CeCu2Ge2 (I4/mmm): calculated and measured properties

Lattice constant a
- calculated, GGA-PBEsol: 4.104 Å
- calculated, GGA-PBE: 4.164 Å
- expt.: 4.143 Å (1.5 K, neutron powder diffraction)

Band gap
- calculated, AM05: 0.00 eV
- calculated, DFT-LDA: 0.00 eV
- calculated, r2SCAN meta-GGA: 0.00 eV
- calculated, GGA-PBEsol: 0.00 eV
- calculated, GGA-PBE: 0.00 eV
- calculated, SCAN: 0.00 eV
- calculated, LDA (VWN): 0.00 eV
- expt.: 0 eV (a metal, no gap)

Lattice constant c
- calculated, GGA-PBE: 10.21 Å
- calculated, GGA-PBEsol: 10 Å
- expt.: 10.212 Å (CeAl2Ga2 type)
- expt.: 10.2 Å (X-ray powder diffraction)
- expt.: 10.21 Å (X-ray powder diffraction at room temperature)
- expt.: 10.156 Å (1.5 K, neutron powder diffraction)